Computed values

HSE06+D3 run on luzonite-type InGa3As4 finished: volume = 23.3 Å³/atom
r2SCAN meta-GGA run on Zr2IrPd2Cd2 in #139 finished: volume = 18.2 Å³/atom
r²SCAN+rVV10 run on Sc2Ge3Cl in #63 finished: volume = 18.5 Å³/atom
r2SCAN meta-GGA run on Bi7O8(SO4)3 in #1 finished: volume = 13.2 Å³/atom
HSE06 hybrid DFT run on boron nitride in #160 finished: volume = 5.8 Å³/atom [experimental value: BN (F-43m): volume 5.91 Å³/atom (diffraction)]
r2SCAN meta-GGA run on Ge5Te2S8 in #82 finished: volume = 26.9 Å³/atom
r²SCAN+rVV10 run on Rb5Na2Ag8V5O20 in #82 finished: volume = 15.4 Å³/atom
r²SCAN+rVV10 run on TiSn2O6 in Pbcn finished: volume = 11.2 Å³/atom
r²SCAN+rVV10 run on CaAlSbTe in #186 finished: volume = 30.9 Å³/atom
r²SCAN+rVV10 run on LiMgInS3 in #44 finished: volume = 18.2 Å³/atom
r²SCAN+rVV10 run on NdBi15SbOSe10 in Pm finished: volume = 30.6 Å³/atom
r2SCAN meta-GGA run on Gd8Lu4Al17Si3O45N3 in #1 finished: volume = 10.9 Å³/atom
r2SCAN meta-GGA run on CaHf7S12 in #5 finished: volume = 20.5 Å³/atom
r2SCAN meta-GGA run on aluminum monotelluride in #194 finished: volume = 32.7 Å³/atom
r2SCAN meta-GGA run on PbBiCrO4 in #84 finished: volume = 15.7 Å³/atom
r2SCAN meta-GGA run on KCu3Rh6O12 in #189 finished: volume = 13.3 Å³/atom
r2SCAN meta-GGA run on BaZrP2 in #194 finished: volume = 24.8 Å³/atom
r2SCAN meta-GGA run on Nb2Mo4GaSb in Pmmm finished: volume = 16.4 Å³/atom
r²SCAN+rVV10 run on monoclinic perovskite bismuth scandate finished: volume = 13.6 Å³/atom [experimental value: BiScO3 (C2): volume 13.73 Å³/atom (diffraction)]
r2SCAN meta-GGA run on Na2Ta2WS6 in Cmc21 finished: volume = 18.8 Å³/atom
r2SCAN meta-GGA run on Ca7Pb2Ge7F48 in #146 finished: volume = 14.6 Å³/atom
r2SCAN meta-GGA run on RuZn3 in #139 finished: volume = 13.5 Å³/atom
r2SCAN meta-GGA run on MgP2 in #92 finished: volume = 23.1 Å³/atom
r2SCAN meta-GGA run on AgMg2AlTe4 in I-4 finished: volume = 32.3 Å³/atom